{"formula": "Mn4Nb2O9", "sg": "P-3c1, trigonal", "xc": "r2SCAN+D3", "remark": "D3 may have made this false", "unit cell dimension a [Å]": 5.307, "lattice parameter c [Å]": 14.226, "measured": "a = 5.335, c = 14.32 Å (diffraction)"}
{"formula": "LaCu2", "sg": "P6/mmm, hexagonal", "xc": "vdW-DF3-opt2", "unit cell dimension a [Å]": 4.308, "lattice parameter c [Å]": 3.804, "measured": "a = 4.345, c = 3.819 Å (diffraction)"}
{"formula": "cubic PrH2", "xc": "r²SCAN", "average volume per atom [Å^3/atom]": 14.3, "measured": "volume 13.80 Å³/atom (diffraction)"}
{"formula": "σ-Ta2Al", "sg": "P42/mnm, tetragonal", "xc": "OFR2", "average volume per atom [Å^3/atom]": 16.7}
{"formula": "Ba4Ru3O10", "sg": "Cmce", "xc": "revPBE+D3", "remark": "in its own antiferromagnetic order", "magnetic moment per atom [μ_B/atom]": 0.00}
{"formula": "CsGeB3O7", "sg": "Pna21, orthorhombic", "case": "using the r²SCAN-relaxed structure", "xc": "PBE0", "calculated energy band gap [eV]": 7.48, "measured": "band gap 5.76 eV"}
{"formula": "YCd4O(BO3)3", "sg": "Cm", "xc": "HSE", "average volume per atom [Å^3/atom]": 11.9, "measured": "volume 11.94 Å³/atom (293 K, diffraction)"}
{"formula": "layered LiVO2", "sg": "R-3m, rhombohedral", "xc": "r2SCAN0", "unit cell dimension a [Å]": 2.919, "lattice parameter c [Å]": 14.396, "measured": "a = 2.83, c = 14.87 Å (298 K)"}